First-principles data

CaCu2Se2 in P-3m1 by r²SCAN => formation energy from the elements -1.0 eV/atom
orthorhombic Zr2Ti4GeAs2 in Amm2, orthorhombic, at 4.5 gigapascals by LAK => mean density of states in a window of roughly ±0.2 eV centred on EF 0.394 states/eV per atom
GaCl3 in P-1, at 2 GPa by mTASK => computed VBM–CBM gap 5.5 eV
PbZnTe2 in R3m, -2% biaxial strain in the (0001) plane by rVV10 => atomic volume 35 Å³/atom
tetragonal PtNi2CuTi4 in P4mm, tetragonal, with the lattice vectors of PtNi2CuAl4 by GGA-PBEsol => mean density of states in a window of roughly ±0.2 eV centred on EF 1.357 states/eV per atom, single-crystal elastic constant C11 214.8 GPa, single-crystal elastic constant C12 264.0 GPa, single-crystal elastic constant C13 272.9 GPa, single-crystal elastic constant C33 230.6 GPa, single-crystal elastic constant C44 75.59 GPa
hexagonal gallium monosulfide, uniaxial strain ε = -0.75% along [11-20] by HSE06+D3 => length of lattice vector c 15.86 Å, density ρ 3.853 g/cm3, avg. NN distance rNN 2.323 Å, distance from sulfur to the closest atom in its first coordination shell 2.323 Å, distance from S to its farthest first-shell neighbor 2.328 Å, mean strain normal to the load axis 0.291 %; vs experiment: unstrained GaS (2H hexagonal (beta), P63/mmc): a = 3.587, c = 15.504 Å (X-ray diffraction); unstrained GaS (P63/mmc): density = 3.86 g/cm³ (298 K)
tetragonal Hf4CoP in P4/mcc, tetragonal by r²SCAN => atomic volume 18 Å³/atom
hexagonal Fe6AlGaB in P-6, hexagonal, FM by MS-PBEl => formation energy from the elements -0.2 eV/atom
orthorhombic K2UO4 (potassium monouranate) in Cmmm, orthorhombic by r2SCAN+D3(BJ) => harmonic mean of the directional hole effective masses 4.189 m_0
Ca4SSe3 in Cmmm by PET-OMAD-S (machine-learned potential) => bulk elastic modulus 52 GPa
Mg2As2O7 in P-1 by SevenNet-0+D3(BJ) (machine-learned potential) => bulk elastic modulus 93 GPa
triclinic C12H10Br2CdN2O4 in P-1, triclinic by LDA (remark: doubtful) => electron effective mass m* 5.67 m_0
monoclinic Ti2CdI4 in C2/m, monoclinic, biaxially strained by -0.8% in the (001) plane by GGA-PBEsol => atomic volume 32 Å³/atom
CuNCO in P21/m by PET-OMat-S+D3(BJ) (machine-learned potential) => atomic volume 13 Å³/atom
NaCu3S2 in R-3m by GGA-PBEsol => formation energy from the elements -0.3 eV/atom
HfPt6Ge6 in P6/mmm by r²SCAN => mean density of states in a window of roughly ±0.4 eV centred on EF 0.508 states/eV per atom
monoclinic Au8Sn3 in C2/m, monoclinic by MS0 => mean density of states in a window of roughly ±0.4 eV centred on EF 0.322 states/eV per atom
cubic AgPd4Sn in F-43m, cubic by r²SCAN => mean density of states in a window of roughly ±0.2 eV centred on EF 0.546 states/eV per atom, G_Hill 28.92 GPa, Young's modulus (Voigt–Reuss–Hill average) 80.92 GPa, single-crystal elastic constant C11 160.4 GPa, single-crystal elastic constant C12 120.4 GPa, single-crystal elastic constant C44 37.06 GPa
tetragonal TaAg8 in I4/mmm, tetragonal by LDA => formation energy from the elements 0.2 eV/atom
Y2NiZnO6 in R-3, on the lattice of Y2PdZnO6 by r²SCAN => harmonic mean of the directional hole effective masses 2.633 m_0
rhombohedral CsScSSe in R3m, rhombohedral by SevenNet-l3i5 (machine-learned potential) => formation energy from the elements -1.6 eV/atom
orthorhombic Ba2ZnS3 in Pnma, orthorhombic, biaxially strained by +0.8% in the (001) plane by HSE06 => computed min. direct gap 2.926 eV, harmonic mean of the directional hole effective masses 0.763 m_0, E_strained − E_unstrained 0.874 meV/atom, mean in-plane stress σ∥ (positive = tensile) 0.644 GPa; vs experiment: unstrained Ba2ZnS3 (Pnma): band gap = 3.18 eV (powder, optical absorption spectrum)
orthorhombic Cd2ZnSSe2 in Cmc21, orthorhombic by r2SCAN+rVV10 (remark: doubtful: it includes the strain energy of another functional's geometry) => formation energy from the elements -0.8 eV/atom
tetragonal Y2TiIrSi2 in P-4m2, tetragonal by PBEsol+SOC => mean density of states in a window of roughly ±0.2 eV centred on EF 0.894 states/eV per atom, largest local magnetic moment (spin contribution) 0.193 μ_B, magnitude of the largest atomic orbital magnetic moment 0.017 μ_B